DFT results

Q: What does DFT (PBEsol) give for alpha-rhombohedral B (-1% (0001) biaxial strain)?
A: The volume per atom is 7.0 Å3/atom.
In experiments on unstrained B (R-3m), the volume is 7.32 Å³/atom (diffraction).

Q: What does PET-OMAD-S (machine-learned potential) give for La3ScP4 [Pm-3m]?
A: The bulk elastic modulus is 63 GPa.

Q: What does PET-OMat-S+D3(BJ) (machine-learned potential) give for CdCl2-type CdBr2 (under uniaxial strain of +4.5% in the [11-20] direction)?
A: The volume per atom is 29.8 Å3/atom.

Q: What does r2SCAN meta-GGA give for WMoIrPt [Pmm2]?
A: The volume per atom is 15.0 Å3/atom.